Computed values

Ba2Pd4In3Sn (P-4m2)
functional: DFT (r2SCAN)
atomic volume: 24.7 Å³ per atom

Sr3ZnGa3 (C2/m)
functional: DFT (r2SCAN)
atomic volume: 27.7 Å³ per atom

PdSnP (P2_1/c)
functional: DFT (r2SCAN)
atomic volume: 19.3 Å³ per atom

Ir2NiGa (Fm-3m)
functional: DFT (r2SCAN)
atomic volume: 13.2 Å³ per atom

Sr7Al13 (P-3m1)
functional: DFT (r2SCAN)
atomic volume: 24.7 Å³ per atom

K2FeP2S6 (P2_1/c)
functional: DFT (r2SCAN)
atomic volume: 24.6 Å³ per atom
experiment: volume = 24.28 Å³/atom (diffraction)

Co4B2S6O25 (P-1)
functional: r2SCAN+U
atomic volume: 11.3 Å³ per atom

CoPtSe4 (C2/m)
functional: r2SCAN+rVV10
atomic volume: 19.1 Å³ per atom

Pd4AuBi (C2/m)
functional: DFT (r2SCAN)
atomic volume: 16.9 Å³ per atom

V2MoRh (P4/mmm)
functional: DFT (r2SCAN)
atomic volume: 14.0 Å³ per atom

Y4As3Se (I4/mmm)
functional: DFT (r2SCAN)
atomic volume: 24.4 Å³ per atom

BaCaMgSb2 (Cmc2_1)
functional: r2SCAN+rVV10
atomic volume: 33.0 Å³ per atom

SbO2 (diantimony tetroxide) (Pnna)
functional: DFT (r2SCAN)
atomic volume: 13.2 Å³ per atom
experiment: volume = 12.77 Å³/atom (diffraction)

C22H16N2O14 (P-1)
functional: r2SCAN+rVV10
atomic volume: 9.4 Å³ per atom

Ta4VGe3 (I4/mcm)
functional: DFT (r2SCAN)
atomic volume: 15.8 Å³ per atom

K2CoF6 (Fm-3m)
functional: r2SCAN+U
atomic volume: 14.6 Å³ per atom

RbNa2Au3As2 (R-3m)
functional: r2SCAN+rVV10
atomic volume: 24.0 Å³ per atom

BaCa3Ni (Pm-3m)
functional: DFT (r2SCAN)
atomic volume: 37.4 Å³ per atom

Ba6GaSb2 (P-62m)
functional: r2SCAN+rVV10
atomic volume: 41.5 Å³ per atom

Y4Rh9Si5 (R-3m)
functional: DFT (r2SCAN)
atomic volume: 16.3 Å³ per atom

BaCa2Zn (I4/mmm)
functional: DFT (r2SCAN)
atomic volume: 38.3 Å³ per atom

BaIr2Zn5 (Immm)
functional: DFT (r2SCAN)
atomic volume: 20.4 Å³ per atom

LiFe2I2Br6 (P-1)
functional: r2SCAN+U+rVV10
atomic volume: 34.0 Å³ per atom

Sr4Ca3Pd2 (C2/m)
functional: DFT (r2SCAN)
atomic volume: 38.4 Å³ per atom